* In2Ga3Al3N8 (space group Pm, monoclinic), Pm ordering, 53% unlike pairs: r²SCAN calculated band gap 1.49 eV
* MgAl2SiO6 (space group P-3m1): LDA (VWN) calculated band gap 1.48 eV
* WMoS2Se2 (space group Pm, monoclinic), -4.5% (001) biaxial strain, out-of-plane dimension fixed: GFN1-xTB (tight binding) calculated band gap 1.16 eV [measured: WMoS2Se2 (alloy, P63/mmc): optical gap = 1.74 eV (nanostructure, UV-Vis absorbance)]
* Zn5STe4 (space group R3m, rhombohedral): LDA calculated band gap 0.54 eV
* SnSTe (space group F-43m, cubic), lattice fixed to that of MoSTe: PBEsol calculated band gap 0.00 eV
* Bi2Te3 (space group Pnma, orthorhombic): HSE03 calculated band gap 0.87 eV [measured: Bi2Te3 (Sb2Te3 type): band gap = 0.13 eV (single crystal, 290 K, indirect, nearly intrinsic crystal, optical transmission)]
* Hf3ZrO8 (space group Amm2, orthorhombic), +5.4% [010]/[100] shear strain: PBE0 calculated band gap 6.49 eV
* SrHfO2F2 (space group R3m, rhombohedral), lattice fixed to that of BaHfO2F2: PBE calculated band gap 4.54 eV
* Pb2TiZrO6 (space group P4/mcc, tetragonal): PBE calculated band gap 2.01 eV
* IrCuAl6 (space group P-6m2, hexagonal), 6 GPa: optB88-vdW calculated band gap 0.00 eV
* MgZn5O6 (space group P3m1), -1% biaxial strain in the (0001) plane: PBE0@PBE calculated band gap 3.43 eV
* NiAsSe (space group P2_13, cubic): rSCAN calculated band gap 0.00 eV
* HfTiO4 (space group P2_1, monoclinic), uniaxial strain ε = +0.5% along [100]: PBEsol calculated band gap 2.47 eV [measured: HfTiO4 (orthorhombic, Pbcn): optical gap = 3.42 eV (film, as deposited, indirect allowed transition, XPS Hf:Ti 0.48:0.52, optical absorption)]
* Ca2Hf2GeCl5 (space group Immm, orthorhombic): PBE (remark: doubtful: it relaxed to a cell whose proportions differ from the given one's by over 8%) calculated band gap 0.00 eV
* ScGaN2 (space group C2/m): PBEsol calculated band gap 1.05 eV
* Al2TaNbO8 (space group Cm, monoclinic): HSE06@PBE calculated band gap 5.61 eV